NiMoO4 (P2/c): theory against experiment

### Band gap
| source | value | notes |
|---|---|---|
| lab | 1.7 eV | polycrystal, 295 K, optical reflectance edge |
| r2SCAN+U+rVV10 | 2.88 eV | calculated |